DFT results

Au2 Ca1 In1 (P4/mmm)
functional: vdW-DF-cx
remark: without LO-TO splitting
highest optical phonon frequency at Γ: 204 1/cm

Ge1 Hf1 O7 Si1 Sn1 (P1), -3.6% uniaxial strain along [001], other dimensions held
functional: sX-LDA
calculated Eg (direct): 3.850 eV

Si4GeSn3 (P2)
functional: AM05
average volume per atom: 25.5 A^3/atom

Cs2K3NaH4F2 (C2)
functional: DFT-r2SCAN
lattice parameter a: 6.534 Å
length of lattice vector b: 13.51 Å
c-axis lattice parameter: 6.540 Å
volumetric mass density: 2.652 g/cm^3
average nearest-neighbour interatomic distance: 2.554 Å
conventional unit cell angle β: 103.5 degrees

As2 Ga2 In3 P3 (R3m)
functional: DFT-HSE06
calculated bandgap energy: 0.77 eV

Mg4SSeTe2 (Cm)
functional: DFT-PBEsol
electron band mass: 0.20 m0

Zr2Cu3 (P4/nmm)
functional: HSE12s
average DOS within approximately ±0.2 eV of the Fermi level: 0.441 states/eV per atom

Ba1 C1 Cd1 F2 O3 (P63/m)
functional: SevenNet-0 (machine-learned potential)
bulk modulus B0: 47 GPa

S4 Sc1 Y1 (P-1)
functional: DFT-PBEsol
εs: 13.7

orthorhombic CsPbBr3
functional: MACE-MPA-0 (machine-learned potential)
average volume per atom: 40.8 A^3/atom
measured: volume = 39.66 Å³/atom (293 K, diffraction)

η-AuSn4 (Ccce)
functional: DFT (LDA)
remark: doubtful: it includes the strain energy of another functional's geometry
formation enthalpy: -0.12 eV/atom
measured: AuSn4 (phase not stated): formation enthalpy = -9.25 kcal/mol (298.15 K)

Cu1 Rh1 Sn1 Zr1 (F-43m)
functional: DFT-HSE06
remark: without LO-TO splitting
highest optical phonon frequency at Γ: 192 1/cm

α-Sn, +4.5% biaxial strain in the (001) plane
functional: MVS
calculated bandgap energy: 0.28 eV
measured: unstrained Sn (α, Fd-3m): band gap = 0.0 eV (0 K)

Cu1 Lu1 Pd1 Sn1 (F-43m)
functional: PET-MAD-S 1.6 (machine-learned potential)
longitudinal wave velocity of the polycrystalline aggregate: 3.779 km s⁻¹
polycrystalline transverse sound velocity: 1.820 km s⁻¹
ΘD (elastic): 233.0 K

Ba1 Pb2 (P-3m1)
functional: HISS
remark: without LO-TO splitting
highest optical phonon frequency at Γ: 112 1/cm

In1 Tl2 (I4/mmm)
functional: DFT-r2SCAN
average DOS within approximately ±0.2 eV of the Fermi level: 0.433 states/eV per atom
average Fermi velocity: 9.508 10⁵ m/s

C5 Si4 Ti1 (I-4)
functional: PET-MAD-S 1.6 (machine-learned potential)
min. optical phonon freq. at Γ (imag. as negative): 311.6 1/cm

BSi2As (I-42d), +1% biaxial strain in the (100) plane, other dimensions held
functional: SOGGA
min. optical phonon freq. at Γ (imag. as negative): 140.8 1/cm

Ag1 Ca1 Ga1 Zn1 (F-43m), on the lattice of CaMgAgGa
functional: DFT-HSE06
calculated bandgap energy: 0.00 eV

Ba2 H6 Zn1 (P-3m1)
functional: TASK
calculated bandgap energy: 2.80 eV

RbCrTeS (Cm)
functional: DFT-HSE06
average volume per atom: 26.6 A^3/atom

C15 TaV2
functional: DFT-PBEsol
average DOS within approximately ±0.2 eV of the Fermi level: 1.492 states/eV per atom

Mo3 O12 W1 (Cm)
functional: DFT-HSE06
highest Γ-point phonon frequency of the simulation cell: 1060 1/cm

C5Si3 (Cm)
functional: DFT-r2SCAN
calculated Eg (direct): 2.146 eV

In1 K1 Mo1 O8 W1 (P3m1)
functional: DFT-r2SCAN
εs: 6.4

LaTiRh2Zn (I-4m2), on the lattice of LaTiPt2Zn
functional: DFT-r2SCAN
min. optical phonon freq. at Γ (imag. as negative): 75.64 1/cm

Nb2 Pt1 Ta2 (Cm), +3.6% uniaxial strain along [010]
functional: DFT-HSE06
average DOS within approximately ±0.2 eV of the Fermi level: 0.610 states/eV per atom
strain energy per atom: 11.54 meV/atom
stress along the uniaxial loading direction (positive for tension): 5.954 GPa

Bi1 Ga1 In4 P4 (Imm2)
functional: PET-OMat-S (machine-learned potential)
min. optical phonon freq. at Γ (imag. as negative): 29.99 1/cm

Al2 Cu3 O6 Sc1 (C2/m)
functional: DFT-r2SCAN
electron band mass: 0.70 m0

Mo2 S7 Se1 W2 (P3m1)
functional: r2SCAN+D3(BJ)
remark: without LO-TO splitting
highest optical phonon frequency at Γ: 472 1/cm

H1 I2 K1 (P63/mmc)
functional: PET-OMat-S+D3(BJ) (machine-learned potential)
c11: 9.12 GPa
c12: 7.74 GPa
c13: 9.15 GPa
c33: 21.46 GPa
c44: -0.54 GPa
highest Γ-point phonon frequency of the simulation cell: 1377 1/cm

C1 Mg2 N1 Ti4 (P-3m1)
functional: rev-vdW-DF2
average DOS within approximately ±0.2 eV of the Fermi level: 0.700 states/eV per atom